Formula & Symmetry & Case & Functional & Remark & Result & measured \\
\hline
rhombohedral CeHf & R-3m, No. 166 & - & PET-OMat-S (machine-learned potential) & - & isotropic shear modulus μ (Hill approximation) 19.91 GPa; Hill-averaged Young's modulus 53.86 GPa; C11 116.7 GPa; C12 30.98 GPa; C13 38.04 GPa; C33 100.8 GPa & - \\
tetragonal Fe4Co3Pt & P4/mmm, No. 123 & - & EAM (force field) & doubtful: it relaxed to a cell whose proportions differ from the given one's by over 8% & isotropic shear modulus μ (Hill approximation) 74.88 GPa; Hill-averaged Young's modulus 200.6 GPa; C11 256.5 GPa; C12 192.2 GPa; C13 183.8 GPa; C33 242.3 GPa & - \\
L12 MgAg3 & - & - & PET-OMat-S (machine-learned potential) & - & isotropic shear modulus μ (Hill approximation) 25.99 GPa; Hill-averaged Young's modulus 69.88 GPa; C11 94.33 GPa; C12 64.98 GPa; C44 38.10 GPa & - \\
monoclinic MnFeCo2 & P2/m, No. 10 & - & MEAM (force field) & - & isotropic shear modulus μ (Hill approximation) 58.35 GPa; Hill-averaged Young's modulus 158.9 GPa; ν_VRH 0.362; polycrystalline longitudinal sound velocity 5.689 km/s; speed of sound (shear waves, polycrystal) 2.646 km/s; Θ_D (elastic) 394.3 K & - \\
monoclinic ReTaAs3 & Cm, No. 8 & - & SevenNet-l3i5 (machine-learned potential) & - & isotropic shear modulus μ (Hill approximation) 35.15 GPa; Hill-averaged Young's modulus 95.63 GPa & - \\
zinc-blende CdSe & F-43m & - & TPSS & - & isotropic shear modulus μ (Hill approximation) 14.76 GPa; Hill-averaged Young's modulus 40.76 GPa; C11 68.29 GPa; C12 51.52 GPa; C44 21.54 GPa & CdSe (F-43m): Young's modulus = 53 GPa (film, on GaSb (211)B substrate, nanoindentation); CdSe (P63mc): shear modulus = 15.3 GPa \\
monoclinic Ge6SSe3Te2 & Cm, No. 8 & - & DFT-PBEsol & - & isotropic shear modulus μ (Hill approximation) 31.70 GPa; Hill-averaged Young's modulus 77.47 GPa; ν_VRH 0.222; polycrystalline longitudinal sound velocity 3.919 km/s; speed of sound (shear waves, polycrystal) 2.343 km/s & - \\
tetragonal Ba3MgP2O & P4/mmm, No. 123 & - & SevenNet-l3i5 (machine-learned potential) & - & isotropic shear modulus μ (Hill approximation) 14.56 GPa; Hill-averaged Young's modulus 38.26 GPa; C11 47.44 GPa; C12 19.80 GPa; C13 22.11 GPa; C33 104.1 GPa & - \\
tetragonal Ba2ZrSnO6 & P4/mmm, No. 123 & - & SevenNet-0 (machine-learned potential) & - & isotropic shear modulus μ (Hill approximation) 85.18 GPa; Hill-averaged Young's modulus 213.7 GPa; C11 265.1 GPa; C12 80.24 GPa; C13 85.77 GPa; C33 273.1 GPa & - \\
MnVO4 & Cmmm & - & MACE-MPA-0 (machine-learned potential) & - & isotropic shear modulus μ (Hill approximation) 71.71 GPa; Hill-averaged Young's modulus 183.7 GPa; ν_VRH 0.281; polycrystalline longitudinal sound velocity 7.363 km/s; speed of sound (shear waves, polycrystal) 4.065 km/s; Θ_D (elastic) 609.5 K & - \\
Al4SbP3 & P-43m & - & PBE+D3(BJ) & - & isotropic shear modulus μ (Hill approximation) 41.59 GPa; Hill-averaged Young's modulus 105.6 GPa; C11 114.0 GPa; C12 57.62 GPa; C44 54.01 GPa & - \\
cubic antiperovskite Sr3SnO & - & - & optB88-vdW & - & isotropic shear modulus μ (Hill approximation) 39.43 GPa; Hill-averaged Young's modulus 93.49 GPa; C11 98.80 GPa; C12 24.89 GPa; C44 41.18 GPa; ν_VRH 0.185 & - \\
rock-salt PbSe & Fm-3m & - & DFT-PBE & - & isotropic shear modulus μ (Hill approximation) 28.47 GPa; Hill-averaged Young's modulus 71.08 GPa; C11 117.2 GPa; C12 12.00 GPa; C44 18.40 GPa; ν_VRH 0.248 & shear modulus = 26.2 GPa (isotropic average of measured elastic constants), Young's modulus = 65.2 GPa (300 K, from measured sound speeds, ultrasonic pulse-echo), C11 = 123.7 GPa (300 K), C12 = 19.3 GPa (300 K), C44 = 15.53 GPa (cubic, single crystal, 298 K), Poisson's ratio = 0.29 (300 K, from measured sound speeds, ultrasonic pulse-echo) \\
tetragonal Cd2SSe & P-4m2, No. 115 & - & CHGNet 0.3.0 (machine-learned potential) & - & isotropic shear modulus μ (Hill approximation) 7.72 GPa; Hill-averaged Young's modulus 21.98 GPa; C11 54.93 GPa; C12 41.14 GPa; C13 47.12 GPa; C33 54.58 GPa & - \\
tetragonal MnFeNi6 & P4/mmm, No. 123 & - & MEAM (force field) & - & isotropic shear modulus μ (Hill approximation) 78.85 GPa; Hill-averaged Young's modulus 206.6 GPa; C11 293.2 GPa; C12 100.8 GPa; C13 148.0 GPa; C33 252.1 GPa & - \\
trigonal CdBe5S3Te3 & P3m1, No. 156 & - & PET-OMAD-S (machine-learned potential) & - & isotropic shear modulus μ (Hill approximation) 32.21 GPa; Hill-averaged Young's modulus 82.89 GPa; C11 101.3 GPa; C12 36.93 GPa; C13 42.29 GPa; C33 147.2 GPa & - \\
orthorhombic SnSi3 & Cmcm, No. 63 & on the lattice of GeSi3 & DFT-r2SCAN & - & isotropic shear modulus μ (Hill approximation) 53.03 GPa; Hill-averaged Young's modulus 139.9 GPa; ν_VRH 0.319; polycrystalline longitudinal sound velocity 7.004 km/s; speed of sound (shear waves, polycrystal) 3.609 km/s & - \\
WO3 & P4/nmm & - & MACE-MPA-0 (machine-learned potential) & - & isotropic shear modulus μ (Hill approximation) 94.63 GPa; Hill-averaged Young's modulus 240.3 GPa; structural energy difference relative to the P6/mmm form -4.15 meV/atom; ν_VRH 0.269; polycrystalline longitudinal sound velocity 6.712 km/s; speed of sound (shear waves, polycrystal) 3.771 km/s & - \\
epsilon-InSe & P-6m2, No. 187 & - & optB88-vdW & - & isotropic shear modulus μ (Hill approximation) 13.11 GPa; Hill-averaged Young's modulus 33.60 GPa; structural energy difference relative to the P63/mmc form -1.42 meV/atom; ν_VRH 0.281 & - \\
rock-salt BaSe & Fm-3m & - & PET-OMat-S (machine-learned potential) & - & isotropic shear modulus μ (Hill approximation) 20.70 GPa; Hill-averaged Young's modulus 51.95 GPa; C11 78.62 GPa; C12 13.63 GPa; C44 15.18 GPa; ν_VRH 0.255 & - \\
cubic CuAl2 & Fm-3m, No. 225 & on the lattice of PtAl2 & PET-MAD-S 1.6 (machine-learned potential) & - & isotropic shear modulus μ (Hill approximation) 54.37 GPa; Hill-averaged Young's modulus 132.0 GPa; C11 130.9 GPa; C12 49.70 GPa; C44 66.13 GPa; ν_VRH 0.213 & unstrained CuAl2 (I4/mcm): shear modulus = 41.4 GPa (4.2 K, ultrasonic pulse-echo), Young's modulus = 103 GPa, Poisson's ratio = 0.34 (4.2 K, ultrasonic pulse-echo) \\
FeSi-type RuSi & - & - & MACE-MPA-0 (machine-learned potential) & - & isotropic shear modulus μ (Hill approximation) 115.6 GPa; Hill-averaged Young's modulus 289.6 GPa; C11 300.3 GPa; C12 142.5 GPa; C44 149.3 GPa; ν_VRH 0.253 & - \\
hexagonal YGaO3 & P63cm & - & DFT-PBEsol & - & isotropic shear modulus μ (Hill approximation) 76.46 GPa; Hill-averaged Young's modulus 199.3 GPa; C11 232.9 GPa; C12 109.0 GPa; C13 139.5 GPa; C33 305.9 GPa & - \\
wurtzite ZnTe & P63mc, No. 186 & - & DFT-PBEsol & - & isotropic shear modulus μ (Hill approximation) 23.71 GPa; Hill-averaged Young's modulus 61.49 GPa; C11 84.59 GPa; C12 37.64 GPa; C13 27.33 GPa & ZnTe (F-43m): shear modulus = 23.5 GPa, Young's modulus = 61.1 GPa \\
Hf2ZrTi3N6 & Cm & - & MACE-MPA-0 (machine-learned potential) & - & isotropic shear modulus μ (Hill approximation) 130.9 GPa; Hill-averaged Young's modulus 336.1 GPa; ν_VRH 0.284; polycrystalline longitudinal sound velocity 7.108 km/s; speed of sound (shear waves, polycrystal) 3.904 km/s; Θ_D (elastic) 584.5 K & - \\
trigonal PtPb2 & P31m, No. 157 & - & SevenNet-0 (machine-learned potential) & - & isotropic shear modulus μ (Hill approximation) 7.88 GPa; Hill-averaged Young's modulus 21.85 GPa; C11 60.91 GPa; C12 35.18 GPa; C13 22.75 GPa; C33 31.12 GPa & - \\
AgCuAl3 & R3m & - & EAM (force field) & - & isotropic shear modulus μ (Hill approximation) 33.49 GPa; Hill-averaged Young's modulus 90.49 GPa; C11 156.1 GPa; C12 82.43 GPa; C13 72.84 GPa; C33 144.9 GPa & - \\
hexagonal Li6CuGa & P-6m2, No. 187 & - & PET-OMAD-S (machine-learned potential) & - & isotropic shear modulus μ (Hill approximation) 9.32 GPa; Hill-averaged Young's modulus 24.80 GPa; C11 35.08 GPa; C12 24.53 GPa; C13 9.50 GPa; C33 63.21 GPa & - \\
Mn3Co3Pt2 & P4mm & - & PET-OMat-S (machine-learned potential) & not the ground state & isotropic shear modulus μ (Hill approximation) 70.89 GPa; Hill-averaged Young's modulus 183.5 GPa; C11 205.7 GPa; C12 117.1 GPa; C13 119.6 GPa; C33 213.7 GPa & - \\
trigonal Hg4Se3Te & P3m1, No. 156 & on the lattice of Cd4Se3Te & DFT-r2SCAN & - & isotropic shear modulus μ (Hill approximation) 11.91 GPa; Hill-averaged Young's modulus 33.18 GPa; C11 68.17 GPa; C12 47.37 GPa; C13 37.97 GPa; C33 81.55 GPa & - \\
Li2MnTa3O8 & R3m & - & MACE-MPA-0 (machine-learned potential) & - & isotropic shear modulus μ (Hill approximation) 29.31 GPa; Hill-averaged Young's modulus 79.49 GPa; C11 188.8 GPa; C12 100.7 GPa; C13 49.91 GPa; C33 106.8 GPa & - \\
orthorhombic HfTiFe2H2 & Amm2, No. 38 & - & MACE-MPA-0 (machine-learned potential) & - & isotropic shear modulus μ (Hill approximation) 58.04 GPa; Hill-averaged Young's modulus 154.9 GPa & - \\